Simulation summary

Hf2N2O (space group I4/mmm), P dopant on an O site, 1 in 5 by TM => calculated largest energy gap near the Fermi level 1.299 eV, calculated E_LUMO − E_HOMO 0.000 eV
Cs2InCl5 (space group I4mm), Ga dopant on an In site, 1 in 4 by GW (G0W0@PBEsol) => calculated largest energy gap near the Fermi level 5.977 eV, calculated E_LUMO − E_HOMO 5.977 eV
orthorhombic Ga2Se3, neutral vacant Se site (3-fold site), 45-atom cell by r2SCAN+D3(BJ)-ATM => calculated largest energy gap near the Fermi level 0.325 eV, calculated E_LUMO − E_HOMO 0.325 eV [experiment: undoped Ga2Se3 (β, Cc): band gap = 2.04 eV (77 K, indirect, electroabsorption)]
ordered Ga2Ge0.5Si0.5O5 (space group P-1), neutral vacant Ga site (site 1 of 2), 32-atom cell by DFT-r2SCAN (remark: doubtful: the cell, or its vacuum, may be too small for this result) => calculated largest energy gap near the Fermi level 2.282 eV, calculated E_LUMO − E_HOMO 0.385 eV
AgC4N3 (space group Ima2) by DFT-HSE06 => calculated largest energy gap near the Fermi level 4.665 eV, calculated E_LUMO − E_HOMO 4.665 eV
H6AlO4Br (space group C2/c) by BEEF-vdW => calculated largest energy gap near the Fermi level 4.864 eV, calculated E_LUMO − E_HOMO 4.864 eV
high-pressure clinoenstatite (MgSiO3), Pb dopant on a Si site, 12.5% Pb by DFT-r2SCAN (remark: doubtful) => calculated largest energy gap near the Fermi level 2.842 eV [experiment: undoped MgSiO3 (enstatite, Pbca): band gap = 8.8 eV (300 K, normal-incidence specular reflectance)]
GdBiO3 (space group Cm), N dopant on an O site (site 4 of 4), 8.33% N by GAM => calculated largest energy gap near the Fermi level 1.129 eV, calculated E_LUMO − E_HOMO 0.576 eV [experiment: undoped GdBiO3 (fluorite-type cubic, Fm-3m): band gap = 2.25 eV (powder, UV-Vis diffuse reflectance)]
ordered Mg0.125Cd0.875S0.125Se0.875 (space group P3m1), neutral vacant Se site (site 4 of 7), 48-atom cell by MN15 => calculated largest energy gap near the Fermi level 2.812 eV, calculated E_LUMO − E_HOMO 2.812 eV
CrSeBr (space group P3m1), neutral vacant Cr site, 27-atom cell by DFT-r2SCAN (remark: doubtful) => calculated largest energy gap near the Fermi level 0.305 eV, calculated E_LUMO − E_HOMO 0.069 eV
YCrO4F (space group C2/m), Br substituting for O (site 1 of 3), 1 in 16 by DFT-r2SCAN (remark: doubtful) => calculated largest energy gap near the Fermi level 1.452 eV
LiZrRhPb (space group F-43m), neutral vacant Pb site, 32-atom cell by DFT-HSE06 => calculated largest energy gap near the Fermi level 0.779 eV, calculated E_LUMO − E_HOMO 0.000 eV
ordered Cd0.5Hg0.25Zn0.25S (space group P1), neutral vacant Zn site, 32-atom cell by DFT-HSE06 => calculated largest energy gap near the Fermi level 1.820 eV, calculated E_LUMO − E_HOMO 0.000 eV
KZnB3O6 (space group P-1), Bi dopant on a Zn site, 1 in 4 by GW (G0W0@r2SCAN) (remark: doubtful) => calculated largest energy gap near the Fermi level 3.496 eV
Cd5Hg2Se7 (space group P1), neutral Hg vacancy (site 1 of 2), 28-atom cell by DFT-HSE06 => calculated largest energy gap near the Fermi level 1.207 eV, calculated E_LUMO − E_HOMO 0.000 eV
tetragonal PbTiO3 (space group P4mm), Se substituting for Pb, 1 in 6 by DFT-r2SCAN => calculated largest energy gap near the Fermi level 1.058 eV, calculated E_LUMO − E_HOMO 0.909 eV